First-principles data

Cd [Fm-3m] by PBE+D3(BJ) → compression modulus 55 GPa [measured: Cd (hexagonal close-packed, P63/mmc): bulk modulus 46.74 GPa]
AgCuAl₄ [P4/mmm] by MACE-MPA-0 (machine-learned potential) → compression modulus 73 GPa
rock-salt BaSe [Fm-3m] by WC → compression modulus 40 GPa [measured: bulk modulus 41.5 GPa]
LuTeF [R-3m] by WC → compression modulus 66 GPa
iron difluoride (FeF₂) [P4₂/mnm] by GGA-PBEsol → compression modulus 110 GPa [measured: bulk modulus 100 GPa]
zinc-blende SiGe [F4̄3m] by GGA-PBE → compression modulus 69 GPa
rock-salt indium monoarsenide by MACE-MPA-0 (machine-learned potential) → compression modulus 63 GPa [measured: bulk modulus 40.6 GPa (6-coordinate, high-pressure phase)]
HgCdSe₂ [P3m1] by GGA-PBEsol → compression modulus 52 GPa
rock-salt scandium(III) nitride [Fm3̄m] by r²SCAN → compression modulus 214 GPa [measured: bulk modulus 221 GPa (powder, synchrotron XRD in a diamond anvil cell to 53.9 GPa)]
1T-TiSe2 [P-3m1] by PBE+D3(BJ) → compression modulus 44 GPa
Co5Pd3 [Pm] by MEAM (force field) → compression modulus 237 GPa
W3Nb3PtAg [Pmmm] by r²SCAN → compression modulus 235 GPa
TiMo₂NiGe₈ [Pm] by SevenNet-l3i5 (machine-learned potential) → compression modulus 115 GPa
Ga₃PAs₂ [I4̄m2] by GFN1-xTB (tight binding) → compression modulus 61 GPa
hafnium germanate (HfGeO₄) [Cmmm] by SevenNet-0 (machine-learned potential) → compression modulus 206 GPa [measured: HfGeO4 (I41/a): bulk modulus 242 GPa (high-pressure angle-dispersive powder X-ray diffraction)]
Ca₄CBr₄ [I4/mmm] by PET-MAD-S 1.6+D3(BJ) (machine-learned potential) → compression modulus 47 GPa
Ge3Si3N8 [C2] by PET-OMat-S+D3(BJ) (machine-learned potential) → compression modulus 224 GPa
Mg2Zn2TeSe3 [Fmm2] by PET-OMat-S (machine-learned potential) → compression modulus 46 GPa
Ba2SrHf3O9 [P4/mmm] by GGA-PBE → compression modulus 156 GPa
magnesium tin nitride (MgSnN₂) [P3m1], using the MgGeN₂ cell parameters by PET-OMat-S (machine-learned potential) → compression modulus 218 GPa
aluminium nitride (AlN) [P6₃/mmc] by GGA-PBE → compression modulus 241 GPa [measured: AlN (wurtzite, P63mc): bulk modulus 207.9 GPa]
V₃S₂ [R32] by PET-OMat-S (machine-learned potential) → compression modulus 136 GPa
ZnSnGe₂O₄ [I4mm] by DFT-LDA → compression modulus 76 GPa
Ga4Al2P3Sb3 [P-4m2] by SevenNet-0 (machine-learned potential) → compression modulus 57 GPa
TaNbVN3 [P-6] by PET-MAD-S 1.6 (machine-learned potential) → compression modulus 263 GPa
rock-salt SnSb [Fm-3m] by GGA-PBE → compression modulus 49 GPa
hafnium(III) nitride (HfN) [Fm3̄m], using the TiN cell parameters by GGA-PBEsol → compression modulus 637 GPa [measured: unstrained HfN (rock salt, Fm-3m): bulk modulus 306 GPa]
Hf₄AlN₃ [P6₃/mmc] by MACE-MPA-0 (machine-learned potential) → compression modulus 196 GPa
GaAlAsSb [R3m] by GGA-PBE → compression modulus 55 GPa
Cu3Au-type ScIr₃ by PET-OMat-S (machine-learned potential) → compression modulus 219 GPa
copper scandium oxide (CuScO₂) [P6₃/mmc], using the CuGaO₂ cell parameters by MACE-MPA-0 (machine-learned potential) → compression modulus 218 GPa
cubic perovskite CsCaCl3 [Pm-3m] by DFT-LDA → compression modulus 33 GPa [measured: bulk modulus 25.3 GPa (cubic perovskite, 290 K, high-pressure neutron powder diffraction)]